Calculated properties

In the lab, CuGa5S8 (amorphous) shows a band gap of 2.0 eV (film, spray pyrolysis). Within HSE06, CuGa5S8 (space group F-43m) is found to have a calculated band gap of 1.31 eV. AlO4ScZn (space group Cmcm) was studied in r2SCAN, where its D_calc equals 4.30 g/cm^3, its formation energy with respect to competing phases equals 100 meV/atom and its cohesive energy (E_coh) equals 5.88 eV atom⁻¹. Within r²SCAN+U+rVV10, O4WZn2 (space group C2/c) is found to have a magnetic moment of 0.00 μ_B/atom. AuBa4Si3 (space group Pmm2) was studied in r2SCAN, where its formation energy equals -0.53 eV atom⁻¹. S2Sc3Se2 (space group Cmmm) was studied in r2SCAN, where its magnetic moment equals 0.00 μ_B/atom. Within HSEsol, MgTe4Zn3 (space group I-42m) is found to have an average volume per atom of 29.2 Å³/atom. CaO2Zn (space group Pnma) was studied in HSE06, where its calculated Eg^dir equals 3.79 eV. Within the study of a defect (r²SCAN+rVV10, against HSE06's band edges), interstitial Zn in SnGeTe2 (space group Pm) is found to have a ΔEf of the defect at midgap under optimal growth conditions for its formation of 1.77 eV and a ΔEf of the interstitial (EF at mid-gap, μ of the pure element) of 0.84 eV. Within r2SCAN, FSbSrZn (space group P4/nmm) is found to have a magnetic moment of 0.00 μ_B/atom. Within r2SCAN, Ge4Hf2Ta3 (space group P2_1/c) is found to have a formation energy of -0.59 eV atom⁻¹. Bi2CuY6 (space group P-62m) (without spin polarization) was studied in r2SCAN, where its formation energy equals -0.53 eV atom⁻¹. Within r2SCAN, CN2Zr3 (space group P-3m1) is found to have an average volume per atom of 12.4 Å³/atom. Rh2Sc3Y2(100) surface (space group C2/m) was studied in r2SCAN, where its work function equals 3.26 eV. Experiment gives LaNbO4 (C2/c) an optical gap of 4.35 eV (from a fit that allows for excitons, at an unstated temperature, by diffuse reflectance, on a powder). Within HSE06, LaNbO4 (space group I41/a) is found to have a calculated band gap of 5.77 eV. Within r²SCAN+rVV10, Al2Mg6Sr (space group R-3m) is found to have a D_calc of 2.07 g/cm^3, a formation energy with respect to competing phases of 151 meV/atom, a cohesive energy (E_coh) of 2.21 eV atom⁻¹ and a density of states at the Fermi level of 0.32 per eV per atom. Within r²SCAN+U, La3LiMnO7(10-2) surface (space group P2_1/m) is found to have a specific surface energy of 1.09 J m⁻².